Simulation summary

compound	symmetry	system	functional	result	lab value
K3InAs2	Ibam, No. 72	-	hybrid DFT (HSE06)	calculated Eg 1.29 eV	-
RbBa2Nb3O10	P1, No. 1	-	DFT (r2SCAN)	V/N 14.7 Å³ per atom	-
NaHgAs	P6_3/mmc, No. 194	-	r2SCAN+rVV10	density 6.85 g/cm³; energy relative to the most stable decomposition products 23 meV per atom; atomisation energy per atom 1.96 eV per atom; DOS at the Fermi level 0.04 per eV per atom	-
MnP-type CoP	-	-	DFT (r2SCAN)	density 6.60 g/cm³; atomisation energy per atom 4.56 eV per atom; DOS at the Fermi level 0.308 per eV per atom	density 6.24 g/cm³ (MnP type)
Cs2CdCrCl6	P4/mmm	-	r2SCAN+rVV10	density 3.99 g/cm³; atomisation energy per atom 3.31 eV per atom; DOS at the Fermi level 0.195 per eV per atom	-
MnReCl6	R-3	-	r2SCAN with spin-orbit coupling in second variation	orbital moment mL of the most magnetic atom calculated with r²SCAN 0.007 μ_B	-
Cs2HfF6	P-3m1, No. 164	-	G0W0 with spin-orbit coupling	calculated Eg 11.62 eV	-
V3Tc2F15	P1, No. 1	-	r2SCAN+U	E_f -2.79 eV per atom	-
V2Mo3Zn8Al7	I4/mmm, No. 139	-	DFT (r2SCAN)	K0 141 GPa	-
Ba2PbWO6	P2_1/c, No. 14	-	DFT (r2SCAN)	K0 111 GPa	-
Ti8Co16Ga3Ge4C2	I4/mmm, No. 139	double counting: fixed, kelvin: 600	PBEsol+DMFT at 600 K with a fixed double counting, paramagnetic	DMFT bandgap Eg in the PM phase 0.0 eV; ratio of the DMFT effective mass to the band mass 1.8	-
Ba2SbCl	P2_1/c, No. 14	-	hybrid DFT (HSE06)	calculated Eg 1.90 eV	-
Rb2CrVCl6	I4/mmm, No. 139	-	r2SCAN+rVV10	E_f -1.91 eV per atom	-
H10BPO9	P1, No. 1	-	r2SCAN+rVV10	net magnetic moment μ 0.00 μB/atom	-
Mg3PbBi	P3m1, No. 156	-	DFT (r2SCAN)	net magnetic moment μ 0.00 μB/atom	-
RbEu(CO3)2	R-3, No. 148	-	DFT-PBEsol	f-electron excitation energy to the unoccupied bands in the Hubbard-I approximation 8.6 eV	-
petedunnite (CaZnSi2O6)	C2/c, No. 15	-	DFT (r2SCAN)	K0 118 GPa	bulk modulus 109.6 GPa (single crystal, high-pressure single-crystal X-ray diffraction)
Ni7O8	Pmmm, No. 47	-	r2SCAN+U	calculated Eg 0.48 eV	-
MnV2O5	C2/c	-	r2SCAN+U	E_f -2.38 eV per atom	-
YTi2VGe	P4/nmm, No. 129	-	DFT-PBE	largest local moment 0.13 μ_B; saturation magnetization 0.05 T; magnitude of the spin polarization at the Fermi level 20 %; energy advantage of parallel spin alignment over the best alternative arrangement 16 meV per magnetic atom	-
NaBiAl2O6	R3	-	DFT (r2SCAN)	V/N 10.6 Å³ per atom	-
Ta6AlGe	C2, No. 5	-	DFT-PBE	density 13.91 g/cm³; energy relative to the most stable decomposition products 61 meV per atom; atomisation energy per atom 7.17 eV per atom; DOS at the Fermi level 0.73 per eV per atom	-
ZrFe4P2	P42/mnm	double counting: fixed, kelvin: 600	PBEsol+DMFT at 600 K with a fixed double counting, paramagnetic	DMFT bandgap Eg in the PM phase 0.0 eV; ratio of the DMFT effective mass to the band mass 1.6; Sommerfeld coefficient γ per formula unit from DMFT 31.9 mJ/(mol K²); largest long-lived local moment of the paramagnet along a single axis from dynamical mean-field theory 0.4 μ_B; largest DMFT instantaneous local moment m_inst along the spin quantisation axis 1.78 μ_B	-
LiTaW2B6	P-1	-	DFT-PBE	E_f -0.46 eV per atom	-